{"formula": "rhombohedral ZnGaPS", "sg": "R3m", "xc": "PBEsol", "E_form [eV atom⁻¹]": -0.59}
{"formula": "InGa3P4", "sg": "P-43m", "case": "on the lattice of InGa3As4", "xc": "PBE", "mean nearest-neighbour distance [Å]": 2.525, "average distance from the P site to its 4 nearest neighbors [Å]": 2.540}
{"formula": "tetragonal Zr2PdNi", "sg": "P4/mmm", "xc": "PBEsol", "lowest q = 0 optical phonon frequency ν_opt (minus sign if imaginary) [cm-1]": 50.98}
{"formula": "SiGe7", "sg": "Pmm2", "case": "+0.75% shear strain between [100] and [010]", "xc": "LDA", "remark": "without LO-TO splitting", "highest optical phonon frequency at Γ [cm-1]": 397}
{"formula": "tetragonal HfTiO4", "sg": "I-4m2", "case": "at p = 5 GPa", "xc": "SevenNet-0 (machine-learned potential)", "lowest q = 0 optical phonon frequency ν_opt (minus sign if imaginary) [cm-1]": -102.9}
{"formula": "hexagonal MnB2", "sg": "P6/mmm", "xc": "WC", "remark": "not the ground state", "N(E) within ~0.2 eV of EF [states/eV per atom]": 0.308, "average vF [10⁵ m/s]": 5.046, "DOS spin polarization near EF [%]": -1.30, "largest single-site spin moment (m_max) [μ_B]": 1.728, "measured": "ordered moment = 2.6 μB (for Mn, by neutron diffraction)"}
{"formula": "cubic Cs2GeI6", "sg": "Fm-3m", "case": "under uniaxial strain of -3.6% in the [110] direction", "xc": "PW91", "strain energy [meV/atom]": 1.506, "uniaxial stress σ (positive in tension) [GPa]": -0.277}
{"formula": "InAlP2", "sg": "P3m1", "case": "+1% uniaxial strain along [1-100]", "xc": "SevenNet-l3i5 (machine-learned potential)", "strain energy [meV/atom]": 0.691, "uniaxial stress σ (positive in tension) [GPa]": 0.951}
{"formula": "tetragonal Hf2CS2", "sg": "I4/mmm", "xc": "r2SCAN", "remark": "doubtful: it includes the strain energy of another functional's geometry", "E_form [eV atom⁻¹]": -1.03}
{"formula": "monoclinic HfSSe", "sg": "C2/m", "xc": "optB88-vdW", "calculated minimum direct band gap [eV]": 0.715}
{"formula": "h-BN", "case": "-0.75% (0001) biaxial strain", "xc": "GW (G₀W₀@PBE)", "calculated Eg [eV]": 5.01, "measured": "unstrained BN (hexagonal, P63/mmc): band gap = 6.4 eV (approximate)"}
{"formula": "hexagonal GaS", "sg": "P-6m2", "xc": "PBE0", "calculated Eg [eV]": 2.95, "measured": "GaS (2H beta layered hexagonal, P63/mmc): band gap = 2.58 eV (300 K, optical absorption)"}
{"formula": "Fe3Sn", "sg": "P63/mmc", "case": "no spin", "xc": "LDA", "N(E) within ~0.2 eV of EF [states/eV per atom]": 2.937}
{"formula": "Mn3Co2Ni7", "sg": "P2/m", "xc": "r2SCAN", "remark": "doubtful: it includes the strain energy of another functional's geometry", "E_form [eV atom⁻¹]": -0.12}
{"formula": "orthorhombic PbPd3S4", "sg": "Pmmm", "xc": "PET-OMat-S (machine-learned potential)", "remark": "without LO-TO splitting", "highest optical phonon frequency at Γ [cm-1]": 384}
{"formula": "Hf2ZrS3Se3", "sg": "P3m1", "case": "-1.5% biaxial strain in the (0001) plane", "xc": "r²SCAN+D3(BJ)", "remark": "doubtful: the gap is so narrow that the bands may be inverted", "hole effective mass mh* harmonically averaged over directions [m₀]": 0.265}